First-principles data

formula; space group; method; result; observed
Ba3Pd4P4; C2/m; r²SCAN; "modulus of rigidity (G) 33.0 GPa; E 86.3 GPa; Poisson's ratio 0.31; mass per unit volume 6.66 g/cm3; hydrostatic bulk modulus 71.8 GPa; universal anisotropy 0.34"; -
silver gallium ditelluride (AgGaTe2); P-4m2; r²SCAN+rVV10; K_0 49 GPa; AgGaTe2 (I-42d): bulk modulus 41.2 GPa (by x-ray diffraction under pressure, on a powder)